[GGA-PBEsol] InMg₂PN₄ (Pmn2₁) (remark: without LO-TO splitting): highest phonon wavenumber at q = 0 (without LO–TO splitting) = 900 cm⁻¹
[r²SCAN] BeO (P42/mnm): cell volume per atom = 7.1 A^3/atom [expt.: volume 6.97 Å³/atom (diffraction)]
[GW (G0W0 from r2SCAN)] MgSrBa₂S₄ (Cmmm): calculated energy gap = 3.71 eV
[HSE] Zn₃Al (R3̄m) (remark: doubtful: it relaxed to a cell whose proportions differ from the given one's by over 8%): min. optical phonon freq. at Γ (imag. as negative) = 80.09 cm⁻¹
[GGA-PBEsol] ZnRhLaGe₂ (I4̄m2): DOS within ~0.2 eV of EF = 0.537 states/eV per atom, G_VRH = 47.11 GPa, E_Hill = 124.1 GPa, C11 = 173.0 GPa, C12 = 71.17 GPa, C13 = 89.70 GPa
[GGA-PBEsol] WZn₂MgN₄ (I4̄2m): G_VRH = 62.72 GPa, E_Hill = 165.1 GPa, C11 = 214.7 GPa, C12 = 120.6 GPa, C13 = 122.6 GPa
[WC] YNaAs₂O₇ (C2): average electron effective mass = 0.52 m_0
[DD-RSH-CAM] MgCaSe₂ (R3m): calculated minimum direct band gap = 3.644 eV
[r²SCAN] ordered SnS₀.₂₅Te₀.₇₅ (R3̄m), uniaxial strain ∥ [112̄0]: +2%: calculated energy gap = 0.00 eV
[SCAN+rVV10] tetragonal silicon(IV) sulfide, strained +2.25% in shear between [110] and [001]: E(ε) − E(0) = 1.465 meV/atom, shear stress component = 0.865 GPa
[HSE06+D3] NOClF₄ (I4cm), pressurized to 3 GPa: calculated energy gap = 3.90 eV
[rVV10] RhZrHf₂ (P4/mmm), [110] axis strained by +1.6%, remaining dimensions unchanged: DOS within ~0.2 eV of EF = 1.012 states/eV per atom, average vF = 3.267 10⁵ m/s, E(ε) − E(0) = 3.047 meV/atom, uniaxial stress (tension positive) = 3.044 GPa